First-principles data

zinc chromium fluoride ZnCrF₆ (#148), -2.4% strain applied along the [0001] axis
functional: HSE06
a: 5.235 angstrom
c-axis lattice parameter: 13.00 angstrom
crystallographic density D_x: 3.735 g/cc
⟨d_NN⟩: 1.842 angstrom
min. F–1NN distance: 1.815 angstrom
longest center-to-vertex distance in the F coordination polyhedron: 2.028 angstrom

ordered Cd₀.₈Mg₀.₂S (#160)
functional: PBEsol
lowest optical phonon frequency at Γ (imaginary shown as negative): 29.44 cm⁻¹

AgBSe₂ (#9), under 8 GPa
functional: HSE06
remark: doubtful
calculated band gap: 0.52 eV

ordered Mg₀.₄Zn₀.₆S (#119)
functional: TM
calculated band gap: 2.66 eV

indium phosphide InP, (110) biaxial strain, ε = +1%
functional: Vashishta (force field)
remark: without LO-TO splitting
maximum zone-center phonon frequency (no LO-TO splitting): 313 cm⁻¹
measured: unstrained InP (zinc blende, F-43m): highest zone-centre phonon = 305 cm⁻¹ (single crystal, 300 K, Raman scattering)

scandium selenide ScSe (#187)
functional: vdW-DF-cx
DOS near E_F (about ±0.2 eV): 1.382 states/eV per atom
average electron speed at the Fermi level: 2.275 10⁵ m/s
ΔE relative to P63/mmc: 103.4 meV per atom

Cr-Fe-Ir compound CrFe₂Ir₉ (#164)
functional: vdW-DF-cx
remark: doubtful: it includes the strain energy of another functional's geometry
ΔE_f: -0.09 eV atom⁻¹

Ga₂PN (#26)
functional: r²SCAN
calculated band gap: 0.55 eV

W-Nb-Al compound WNb₂Al (#123)
functional: HSE06
lowest optical phonon frequency at Γ (imaginary shown as negative): 158.8 cm⁻¹

Rb₂ZnCdOSe₂ (#8)
functional: SevenNet-l3i5 (machine-learned potential)
G_VRH: 11.82 GPa
VRH Young's modulus: 30.12 GPa
maximum phonon frequency at Γ (simulation cell): 559.9 cm⁻¹
VRH Poisson's ratio: 0.274
longitudinal acoustic velocity (polycrystalline average): 2.876 km s⁻¹
polycrystalline transverse sound velocity: 1.605 km s⁻¹

Sn2GeSi (Pmm2)
functional: PET-OMat-S (machine-learned potential)
Θ_D (elastic): 260.6 K

strontium zinc oxide SrZnO₂ (#166), (101̄0) plane strained biaxially by +2%, remaining dimensions unchanged
functional: r2SCAN+D4
lowest optical phonon frequency at Γ (imaginary shown as negative): 114.3 cm⁻¹
average high-frequency dielectric constant: 3.159
orientationally averaged refractive index in the long-wavelength limit: 1.777

YCuOSe (#129)
functional: CAM-B3LYP
calculated smallest valence-to-conduction band gap at the same k-point: 5.531 eV
measured: optical gap = 2.58 eV (polycrystal, bulk)

CsRbCdZrO₄ (#82)
functional: r2SCAN+D3(BJ)
static ε_r: 12.3

Ni-Au compound NiAu (#129), under 6 GPa
functional: PET-OMat-S (machine-learned potential)
remark: without LO-TO splitting
maximum zone-center phonon frequency (no LO-TO splitting): 248 cm⁻¹

Cu₂ZnGeTe₄ (#82), (110) biaxial strain, ε = +0.5%
functional: HSE06
calculated smallest valence-to-conduction band gap at the same k-point: 0.832 eV
strain energy per atom: 0.433 meV per atom
direction-averaged in-plane stress σ_ip (positive for tension): 0.504 GPa